Computed values

BLYP run on BaLa2In2S7 (space group Pbam) finished: formation energy = -1.58 eV per atom
mTASK run on BaHgS2 (space group Pmc21), r2SCAN+rVV10 optimized structure finished: calculated band gap = 1.96 eV
r2SCAN+rVV10 run on B2 iron monoaluminide finished: spin moment of Fe = 2.23 μB; vs experiment: ordered moment = 0 μB (for Fe)
HSE06, corrected for spin-orbit coupling run on hexagonal perovskite Ba3MgSb2O9 finished: calculated least direct gap = 4.94 eV
r2SCAN+rVV10 run on NaCl-type strontium monotelluride finished: volume = 37.0 Å³ per atom
SCAN run on C15 LaRh2 (space group Fd-3m) finished: volume = 18.4 Å³ per atom; vs experiment: volume = 18.49 Å³/atom (diffraction)
optB86b-vdW run on rock-salt sodium fluoride finished: volume = 12.6 Å³ per atom; vs experiment: volume = 12.49 Å³/atom (341 K, diffraction)
r2SCAN+D3 run on cubic Laves phase lanthanum dialuminide (space group Fd-3m) finished: lattice constant a = 8.084 Å; vs experiment: a = 8.18 Å (C15 (Cu2Mg type), diffraction)
RPBE run on C40 vanadium disilicide finished: spin moment of V = 0.00 μB
r2SCAN+U run on garnet-type Co3Al2Si3O12 finished: spin moment of Co = 2.68 μB
BLYP run on thortveitite-type Mn2P2O7 (space group C2/m) finished: static dielectric constant = 15.9; vs experiment: static permittivity = 7.34 (powder, microwave dielectric measurement)
HSE06+D3 run on caesium silver antimony chloride double perovskite finished: lattice constant a = 10.603 Å; vs experiment: a = 10.701 Å (powder X-ray diffraction)
LDA run on LaFe4Sb12 (space group Im-3) finished: lattice constant a = 8.981 Å; vs experiment: a = 9.139 Å (filled skutterudite)
r2SCAN+D3 run on BaTm2CuO5 (space group Pnma) finished: volume = 13.0 Å³ per atom; vs experiment: volume = 13.28 Å³/atom (diffraction)
LDA run on BaFeSi4O10 (space group P4/ncc) finished: isotropic shear modulus = 27.0 GPa, isotropic Young's modulus = 73.9 GPa, isotropic Poisson's ratio = 0.369, elastic constant C11 = 156 GPa, elastic constant C12 = 104 GPa, elastic constant C13 = 69.3 GPa
RPBE run on B2 LuIr (space group Pm-3m) finished: volume = 19.4 Å³ per atom; vs experiment: volume = 18.50 Å³/atom (diffraction)